We ran PBE+U on SrCo3Ir4O12 in Im-3 and found that its largest spin moment on one atom is 2.520 μB.

We ran rSCAN on CdMnTe<sub>2</sub> in No. 8 and found that its calculated band gap is 1.59 eV. As measured, CdMnTe2 (alloy, F-43m) has a band gap of 2.2 eV (293 K, optical absorption edge).

When MgMnOTe in No. 6 is calculated with r²SCAN, the magnetic moment is 0.05 μB per atom.

When a 2D sheet of WMoO<sub>6</sub> is calculated with GGA-PBE (remark: doubtful), the electron affinity is 8.57 eV.

We ran PW91 on MoP in P-6m2 (+2.25% shear strain between [1-100] and [11-20]) and found that its density of states within about 0.2 eV of the Fermi level is 0.407 states/eV per atom and its mean Fermi velocity is 5.988 10⁵ m/s.

When Ta<sub>5</sub>N<sub>6</sub> in No. 193 (-2% biaxial strain in the (0001) plane) is calculated with PET-MAD-S 1.6 (machine-learned potential), the volume is 10.8 Å³ per atom. Experiment gives unstrained Ta5N6 (P63/mcm) a volume of 10.92 Å³/atom (diffraction).

When ZrNiAl in No. 189 (-3% biaxial strain in the (0001) plane) is calculated with PET-MAD-S 1.6 (machine-learned potential), the volume is 15.9 Å³ per atom.

We ran GGA-PBE on K2CuSb in Cmcm (+2% biaxial strain in the (001) plane) and found that its hole mass (harmonic mean over directions) is 1.328 m_e, its energy relative to the unstrained cell is 2.368 meV/atom and its mean in-plane stress, positive in tension is 0.578 GPa.

We ran r²SCAN on InAlPAs in P3m1 and found that its volume is 24.3 Å³ per atom.

When Rb<sub>5</sub>Cl<sub>4</sub>I in No. 123 is calculated with MACE-MPA-0 (machine-learned potential), the lowest optical phonon at the zone centre (negative if imaginary) is -56.25 cm⁻¹.

When BaLaAg<sub>10</sub> in No. 47 is calculated with GGA-PBE, the volume is 22.9 Å³ per atom.

We ran GGA-PBE on B20 NiSi in No. 198 (-4.5% uniaxial strain along [111]) and found that its energy relative to the unstrained cell is 13.45 meV/atom and its uniaxial stress, positive in tension is -7.553 GPa.

When cubic TlMo3N in Pm-3m (on the lattice of Ti3TlN) is calculated with GGA-PBEsol, the density of states within about 0.2 eV of the Fermi level is 0.628 states/eV per atom.

We ran DFT-LDA on Ge5Si3 in Pmm2 and found that its calculated smallest direct gap is 0.566 eV.

When In<sub>4</sub>AlBN<sub>6</sub> in No. 156 is calculated with PET-MAD-S 1.6 (machine-learned potential), the lowest optical phonon at the zone centre (negative if imaginary) is -238.2 cm⁻¹.

We ran HSE on zinc-blende BeSe in F-43m (-3.6% uniaxial strain along [111]) and found that its calculated smallest direct gap is 5.267 eV. In the lab, unstrained BeSe (zincblende, F-43m) shows a smallest direct gap of 5.5 eV (direct gap at zone centre).

We ran PBEsol0 on YScAl<sub>2</sub>O<sub>6</sub> in No. 14 and found that its calculated band gap is 5.58 eV.

We ran PET-OMat-S (machine-learned potential) on Ti<sub>4</sub>Co<sub>7</sub>Ge<sub>6</sub> in No. 229 and found that its formation energy is -0.50 eV per atom.

When 3C-SiC in No. 216 (-3% biaxial strain in the (001) plane) is calculated with GGA-PBE, the density is 3.305 g/cm³, the mean distance to the nearest neighbour is 1.871 Å, the shortest distance from C to its first shell of neighbours is 1.871 Å, the longest distance from C to its first shell of neighbours is 1.871 Å and the strain normal to the (001) plane is 1.930 %. When unstrained SiC (β, fcc, F-43m) is measured, the density is 3.17 g/cm³.

When Pb<sub>2</sub>SnTiO<sub>6</sub> in No. 25 (+2.25% shear strain between [100] and [001]) is calculated with HSE, the calculated band gap is 3.09 eV.

When rock salt CsI is calculated with PBE+D3(BJ), the volume is 57.5 Å³ per atom. When CsI (Pm-3m) is measured, the volume is 47.62 Å³/atom (diffraction).

When SrAuAs in No. 194 (-3% biaxial strain in the (10-10) plane) is calculated with GGA-PBE (remark: doubtful: the k-mesh, or the interpolation on it, may be too coarse), the lowest optical phonon at the zone centre (negative if imaginary) is 47.95 cm⁻¹.

When Fe5Co3Ni2 in Cmmm is calculated with DFT-LDA, the density of states at the Fermi level is 1.172 states/eV per atom, the spin polarisation near the Fermi level is -72.75 % and the largest spin moment on one atom is 2.670 μB.

We ran MACE-MPA-0 (machine-learned potential) on B27 FeB (+2% biaxial strain in the (001) plane, other dimensions held) and found that its energy relative to the unstrained cell is 10.71 meV/atom and its mean in-plane stress, positive in tension is 10.32 GPa.

We ran GFN1-xTB (tight binding) on SnSi<sub>4</sub>C<sub>5</sub> in No. 82 (at 6 GPa) and found that its calculated band gap is 2.02 eV.

We ran GGA-PBE on CdCoO<sub>3</sub> in No. 123 and found that its density of states within about 0.2 eV of the Fermi level is 0.565 states/eV per atom, its spin polarisation near the Fermi level is -71.22 % and its largest spin moment on one atom is 1.643 μB.

When a 2D sheet of SnAsSe<sub>3</sub> (+2.4% uniaxial strain in its plane, at right angles to a shortest lattice vector) is calculated with GGA-PBEsol, the energy relative to the unstrained cell is 1.286 meV/atom and the uniaxial stress, positive in tension is 0.442 N/m.

When BaLaNi<sub>3</sub>O<sub>7</sub> in No. 8 is calculated with r²SCAN, the largest spin moment on one atom is 1.840 μB.

When RuCo<sub>3</sub> in No. 36 is calculated with SevenNet-0 (machine-learned potential), the volume is 11.6 Å³ per atom.

When HfMoS4 in P-6m2 (-1% biaxial strain in the (0001) plane) is calculated with PBE+D3(BJ), the strain normal to the (0001) plane is 0.285 %.

When CoRhAl2 in P4/mmm is calculated with PET-OMat-S (machine-learned potential), the bulk modulus is 179 GPa.

We ran GGA-PBE on SnO<sub>2</sub> in No. 137 (on the lattice of ZrO2) and found that its lowest optical phonon at the zone centre (negative if imaginary) is 65.96 cm⁻¹.